Calculated properties

crystal, space group, case, method, remark, result, measured
Ga2Se3, "I4_1md, #109", +2.4% biaxial strain in the (001) plane, r²SCAN+D3(BJ)-ATM, -, calculated bandgap 2.22 eV, "unstrained Ga2Se3 (β, Cc): band gap = 2.04 eV (77 K, indirect, electroabsorption)"
B5P3AsSb, "R3m, #160", -, LDA, doubtful: it includes the strain energy of another functional's geometry, formation energy from the elements -0.09 eV per atom, -
CrZnF6, "R-3, #148", +1.2% uniaxial strain along [0001], HISS, -, max. atomic spin moment ms 1.731 μB; E_strain 0.376 meV per atom; applied uniaxial stress (σ > 0 for tension) 0.810 GPa, -
Pd2AuIn, P4/mmm, -, r2SCAN, -, lowest zone-center optical phonon frequency (negative if imaginary) 94.93 cm-1; phonon-limited in-plane resistivity ρab at 300 K 12.26 μΩ cm; phonon-limited electrical resistivity ρc at 300 K 7.884 μΩ cm; total EPC strength λ 0.142; mean free path le of conduction electrons at 300 K 24.61 nm, -
TiZrOSe, "P-6m2, #187", -, HSE06, doubtful: it includes the strain energy of another functional's geometry, formation energy from the elements -1.69 eV per atom, -
Co2WTa3, "Fmm2, #42", +1.5% biaxial strain in the (001) plane, r2SCAN, without LO-TO splitting, top zone-centre optical mode 336 cm-1, -
PdIn2, R-3m, on the lattice of AgIn2, PET-MAD-S 1.6 (machine-learned potential), doubtful: it relaxed to a cell whose proportions differ from the given one's by over 8%, lowest zone-center optical phonon frequency (negative if imaginary) 55.99 cm-1, -
HgNa2Te2, "P2_1/m, #11", on the lattice of In2HgTe2, PBEsol, -, density of states within about 0.2 eV of the Fermi energy 0.611 states/eV per atom, -
Cu2CsCl2I, "P2_1/m, #11", -, GW (G0W0 from r²SCAN), -, "calculated direct gap Eg,dir 3.532 eV", -
InPt2CdBa, "F222, #22", -, HISS+SOC, -, calculated bandgap 0.00 eV, -
Ti2SiC, P4/mmm, "+1% uniaxial strain along [100], other dimensions held", AM05, -, density of states within about 0.2 eV of the Fermi energy 0.224 states/eV per atom; ⟨vF⟩ 3.235 10⁵ m/s, -
brookite (TiO2), -, -, r2SCAN, -, "calculated direct gap Eg,dir 2.734 eV", band gap = 3.2 eV (brookite)
InIrFeHf, "F-43m, #216", -, HSE06, -, lowest zone-center optical phonon frequency (negative if imaginary) 164.9 cm-1, -
AlK2F5, "P4/mmm, #123", -, HSE06, -, mean atomic volume 16.6 Å3/atom, volume = 16.45 Å³/atom (diffraction)
CsH2SI, "Pmma, #51", -, PBEsol, -, mean atomic volume 32.8 Å3/atom, -
Ti2GeSi, "Pmma, #51", -, HSE12+SOC, -, calculated bandgap 0.00 eV, -
Ga2ScZr6N3, "C2/m, #12", -, HISS, -, mean atomic volume 16.7 Å3/atom, -
Ru2LaSiAs, "I4mm, #107", -0.5% biaxial strain in the (001) plane, PET-MAD-S 1.6 (machine-learned potential), -, lowest zone-center optical phonon frequency (negative if imaginary) 96.87 cm-1, -
BiCuSeTe, R-3m, -, GW (G0W0 from r²SCAN), -, "calculated direct gap Eg,dir 0.711 eV", -
ThHfCl8, "I-4m2, #119", +0.5% biaxial strain in the (110) plane, r2SCAN, without LO-TO splitting, top zone-centre optical mode 347 cm-1, -
GaCu4Lu, "Cmmm, #65", -, sX-LDA, -, calculated bandgap 0.00 eV, -
Sn2Pb3MgTe6, "P3m1, #156", -, PBEsol, -, c13 35.68 GPa; c33 68.46 GPa; c44 38.95 GPa; Poisson's ratio (Voigt–Reuss–Hill average) 0.265; polycrystalline longitudinal sound velocity 3.338 km s⁻¹; polycrystalline shear wave velocity 1.889 km s⁻¹, -
IrCu5, R32, -, r2SCAN, -, phonon-limited in-plane resistivity ρab at 300 K 8.198 μΩ cm; phonon-limited electrical resistivity ρc at 300 K 11.84 μΩ cm; total EPC strength λ 0.142; mean free path le of conduction electrons at 300 K 15.26 nm, -
CdHgSnSiBi4, "I-4, #82", -, MS0, -, density of states within about 0.4 eV of the Fermi energy 0.181 states/eV per atom, -
Al4CuMg, "C2/m, #12", -, MACE-MPA-0 (machine-learned potential), -, modulus of rigidity (Hill average) 19.74 GPa; Young's modulus E in the Hill approximation 54.57 GPa; Poisson's ratio (Voigt–Reuss–Hill average) 0.382; polycrystalline longitudinal sound velocity 5.592 km s⁻¹; polycrystalline shear wave velocity 2.442 km s⁻¹; θD from the mean sound velocity 323.4 K, -
Al2BPAs2, "P3m1, #156", at 6 GPa, r2SCAN, -, "calculated direct gap Eg,dir 0.789 eV", -
MnBa2O3, "Immm, #71", -, PBEsol, -, mean atomic volume 16.6 Å3/atom, MnBa2O3 (Cc): volume = 17.88 Å³/atom (diffraction)
PtLaAsO6, "P312, #149", on the lattice of LaPtSbO6, GW (G0W0 from HSE06), -, "calculated direct gap Eg,dir 4.565 eV", -
SrBaK2Sb2, "P-4m2, #115", -, PBEsol, without LO-TO splitting, top zone-centre optical mode 138 cm-1, -
Al4NAs2P, "R3m, #160", -, HSE12s, -, "c13 52.17 GPa; c33 214.0 GPa; c44 41.56 GPa; Poisson's ratio (Voigt–Reuss–Hill average) 0.361; theoretical Vickers hardness (Hv, empirical model) 4.364 GPa; polycrystalline longitudinal sound velocity 6.315 km s⁻¹", -
Ni3Ba, "R-3m, #166", +1% uniaxial strain along [0001], r²SCAN+rVV10, -, density of states within about 0.2 eV of the Fermi energy 0.808 states/eV per atom; ⟨vF⟩ 3.175 10⁵ m/s; E_strain 0.785 meV per atom; applied uniaxial stress (σ > 0 for tension) 1.295 GPa, -
Ga2SbS4, "I4/m, #87", +1.6% biaxial strain in the (001) plane, mBEEF, -, E_strain 5.463 meV per atom; mean biaxial stress (tension positive) -0.306 GPa, -